DFT results

- CaPd2SeO6 (space group P21/c): r²SCAN volume 13.6 Å^3/atom
- LiFeAlH6 (space group P312): r²SCAN average energy required to remove all H2 0.49 eV per molecule, theoretical weight loss on complete H2 release 6.31 %
- YHf3N3 (space group Pnnm): r²SCAN D_calc 11.31 g/cm3, energy relative to competing phases 35 meV per atom, cohesion energy 7.05 eV/atom, total DOS at the Fermi energy 0.33 per eV per atom
- ZnSiO3 (space group R3c): r²SCAN modulus of rigidity (G) 155 GPa, elastic modulus 389 GPa
- D022 VPd3 (space group I4/mmm): r²SCAN highest magnetic moment on any atom 1.61 μ_B, magnetisation μ_0M 0.00 T, Fermi-level spin polarization magnitude 0.00 %, FM stabilisation energy against the most favourable competing order -80 meV per magnetic atom
- CaZnUO5 (space group I4/mmm): r²SCAN E_f -2.75 eV/atom
- D023 ZrAl3 (space group I4/mmm): the RPA on formation and cohesion (on r²SCAN's orbitals) (remark: from hcp Zr) RPA formation energy -0.52 eV/atom; vs lab value: formation enthalpy -196 kJ/mol (Knudsen effusion)
- Fe2Ga2Te5 (space group Pmmn): r²SCAN+rVV10 E_f -0.14 eV/atom
- Cu2NbO3 (space group P4/nmm): r²SCAN volume 10.8 Å^3/atom
- SnB6Se8 (space group P-3m1): r²SCAN+rVV10 calculated E_g 1.21 eV
- KBe2TaO5 (space group R3m): r²SCAN volume 10.4 Å^3/atom
- K5Ti3F14 (space group P4/mnc): r²SCAN+U bulk modulus B_0 32 GPa
- KZr3F13(01-12) surface (space group R-3m): r²SCAN+rVV10 E_surf 0.41 J/m^2
- SrLa2Fe2O7 (space group I4mm): r²SCAN+U bulk modulus B_0 161 GPa
- Ta4Ir5As5 (space group I-4): PBEsol D_calc 13.02 g/cm3, energy relative to competing phases 205 meV per atom
- CuInXeBr4 (space group R-3m): r²SCAN+rVV10 volume 38.1 Å^3/atom